Simulation summary

## fluorite-type AuIn$_2$
GGA-PBEsol results
volume: 23.1 A^3/atom
measured: volume = 22.91 Å³/atom (diffraction)

## perovskite potassium magnesium trifluoride (Pm-3m)
GGA-PBEsol results
remark: without LO-TO splitting
highest-frequency Γ mode without LO–TO splitting: 469 cm^-1
measured: highest zone-centre phonon = 457 cm⁻¹ (at room temperature, by far-infrared reflectivity, on a single crystal)

## gallium(III) arsenide (GaAs), (111) plane strained biaxially by -3%
GGA-PBEsol results
hole effective mass (harmonic mean over directions): 0.091 m_e
Hill shear modulus: 44.35 GPa
isotropic Young's modulus in the Voigt–Reuss–Hill (VRH) scheme: 113.4 GPa
strain energy per atom: 23.00 meV/atom
average in-plane stress (σ$_{xx}$ + σ$_{yy}$)/2 (tensile > 0): -5.506 GPa
measured: unstrained GaAs (F-43m): hole mass = 0.5 m_e (averaged), shear modulus = 46.6 GPa, Young's modulus = 119 GPa (single crystal)

## AlBN$_2$ (P-4m2), (001) plane strained biaxially by +4.5%
HSE06@PBE results
calculated smallest valence-to-conduction band gap at the same k-point: 4.044 eV

## CaZn$_2$Sb$_2$ (P-3m1), under 1.5 GPa
PET-MAD-S 1.6 (machine-learned potential) results
volume: 24.7 A^3/atom
measured: CaZn2Sb2 (P-3m1) at ambient pressure: volume = 25.50 Å³/atom (diffraction)

## NbW$_3$ (P4/mmm)
PET-MAD-S 1.6 (machine-learned potential) results
softest optical mode frequency at q = 0 (negative if unstable): 130.2 cm^-1

## β-potassium bismuth sulfide
PET-OMat-S (machine-learned potential) results
volume: 27.8 A^3/atom
measured: volume = 27.18 Å³/atom (293 K, diffraction)

## fluorite-type NbH2 (Fm-3m), -1.2% uniaxial strain along [001]
PET-OMat-S (machine-learned potential) results
softest optical mode frequency at q = 0 (negative if unstable): 1078 cm^-1

## half-Heusler TiNiGe (F-43m), under 3 GPa
GGA-PBEsol results
calculated smallest valence-to-conduction band gap at the same k-point: 1.362 eV

## ordered Mg$_{0.5}$Hg$_{0.5}$S (P-4m2)
DFT-LDA results
volume: 23.2 A^3/atom

## Pt2Ga3 (P-3m1), +0.75% biaxial strain in the (0001) plane
GGA-PBE results
D(E) averaged from about 0.2 eV below to about 0.2 eV above E$_F$: 0.225 states/eV per atom

## TiRuAgCu (I-4m2)
PET-MAD-S 1.6 (machine-learned potential) results
elastic stiffness c44: 87.05 GPa
ν (Hill average): 0.372